GdIr3B4 in #176 by PBE+U => formation energy from the elements -0.45 eV/atom
Bi2ScAlO6 in #123, at 16 GPa by HSE06 => calculated minimum direct band gap 2.232 eV
ordered Al0.5Ga0.5P in #115 by PBEsol => formation energy from the elements -0.49 eV/atom
wurtzite SiC, started as wurtzite by PBE (remark: doubtful: it includes the strain energy of another functional's geometry) => formation energy from the elements -0.27 eV/atom [measured: SiC (F-43m): formation enthalpy -73.1 kJ/mol (give or take 0.033, at 298 K)]
Cs3AlF6 in #225 by PBE => formation energy from the elements -3.13 eV/atom
4H-Ag in P63/mmc, +1.5% uniaxial strain along [1-100] by EAM (force field) => energy relative to the unstrained structure 0.972 meV atom⁻¹, uniaxial stress (tension positive) 1.223 GPa
Ge3Sn3N8 in R-3m, -2% biaxial strain in the (11-20) plane by PBEsol => CBM effective mass 0.17 m_e
Cd3Mg3S5Se in Pmm2 by SevenNet-0 (machine-learned potential) (remark: without LO-TO splitting) => highest phonon wavenumber at q = 0 (without LO–TO splitting) 311 cm⁻¹
ordered Si0.5Ge0.5 in #44 by Tersoff (force field) => G_VRH 55.61 GPa, Hill Young's modulus E_H 137.3 GPa, Poisson's ratio (Hill) 0.235, Vickers hardness (empirical model) 8.397 GPa, longitudinal sound velocity v_l (polycrystalline) 6.388 km/s, polycrystalline transverse sound velocity 3.761 km/s
AuSO3 in P21/m by MACE-MPA-0+D3(BJ) (machine-learned potential) => V/N 14.4 Å^3/atom
TiVO4 in #44 by r²SCAN+D3(BJ)-ATM => mean density of states in a window of roughly ±0.2 eV centred on E_F 0.198 states/eV per atom, spin polarization around the Fermi energy 99.99 %, maximum local spin moment 0.833 μB
BiSbTe3, nanosheet, -1% biaxial strain in its plane by PBEsol => energy relative to the unstrained structure 1.537 meV atom⁻¹, mean in-plane 2D stress (positive = tensile) -0.776 N/m
YMn2Sb2 in #164 by PET-OMat-S (machine-learned potential) => wavenumber of the lowest-lying optical phonon at the Brillouin zone centre (negative if imaginary) 60.67 cm⁻¹
CdHgSe2 in R3m by PBEsol => V/N 28.5 Å^3/atom
In3AlGa2P6 in P31m, -1% biaxial strain in the (0001) plane by PBEsol => length of lattice vector a 6.843 angstrom, length of lattice vector c 6.624 angstrom, volumetric mass density 4.306 g/cm³, average nearest-neighbor distance 2.398 angstrom, shortest Ga nearest-neighbour distance 2.355 angstrom, largest Ga–ligand distance in the first coordination shell 2.397 angstrom
Pb2TiSnO6 in #107, -2% uniaxial strain along [100] by PBEsol => energy relative to the unstrained structure 3.614 meV atom⁻¹, uniaxial stress (tension positive) -4.320 GPa
GeGa2Te4 in R-3m, +1.5% uniaxial strain along [0001] by r²SCAN+rVV10 => mean density of states in a window of roughly ±0.2 eV centred on E_F 0.337 states/eV per atom
L12 Pt3Sn in #221 by PBE => V/N 16.9 Å^3/atom [measured: volume 16.00 Å³/atom (diffraction)]
HfSSe in #12 by PBE+D3(BJ) => hole effective mass (harmonic mean over directions) 0.281 m_e
NbV3O8 in C222 by PBE => magnetic moment 0.33 μB/atom
LuGaO3 in #194, -0.5% biaxial strain in the (0001) plane by PBEsol => wavenumber of the lowest-lying optical phonon at the Brillouin zone centre (negative if imaginary) 73.20 cm⁻¹
nitratine (NaNO3) by PBEsol (remark: doubtful) => length of lattice vector c 16.44 angstrom [measured: a = 5.07, c = 16.81 Å (calcite type, single crystal, Laue X-ray diffraction)]
ordered Ge0.75Si0.25 in #156, +2.4% biaxial strain in the (0001) plane by PBEsol => length of lattice vector a 4.056 angstrom, length of lattice vector c 12.94 angstrom, volumetric mass density 4.433 g/cm³, average nearest-neighbor distance 2.449 angstrom, shortest Si nearest-neighbour distance 2.424 angstrom, largest Si–ligand distance in the first coordination shell 2.461 angstrom
HfZr2CN2 in P3m1, at 6 GPa by PBEsol => DOS(E_F) 0.309 states/eV per atom